1. Mn2BaAs2 [I4/mmm], on the r2SCAN structure: G0W0 from HSE06 calculated direct band gap 1.35 eV
2. Na [Im-3m]: vdW-DF2 mean atomic volume 35 Å3/atom [measured: volume = 37.71 Å³/atom (5 K, diffraction)]
3. Cr2Sr3O8 [R-3m]: BLYP magnetic moment per atom 0.2 μ_B/atom [measured: Cr2Sr3O8 (monoclinic, orbitally ordered, C2/c): saturation moment per atom = 0.1515 μB (single crystal, in a saturating field, 1.5 K, pulsed high-field magnetisation)]
4. Mn3O4 [I41/amd]: BLYP lattice parameter along the a axis 5.796 Å, c lattice constant 9.785 Å [measured: a = 5.762, c = 9.47 Å (hausmannite)]
5. Zr2La2O7 [Fd-3m]: LDA stiffness matrix element C33 293 GPa, stiffness matrix element C44 97.5 GPa, stiffness matrix element C66 97.5 GPa
6. CrF3 [R-3c]: r²SCAN-L spin magnetic moment μS on the chromium atom 2.34 μB [measured: ordered moment = 3 μB (for Cr, 4.2 K)]
7. orthorhombic CrB: r²SCAN+rVV10 mean atomic volume 8 Å3/atom [measured: volume = 8.55 Å³/atom (diffraction)]
8. double perovskite Ba2MgWO6 [Fm-3m]: r²SCAN (remark: the highest polar mode's) TO phonon frequency at Γ 598 cm-1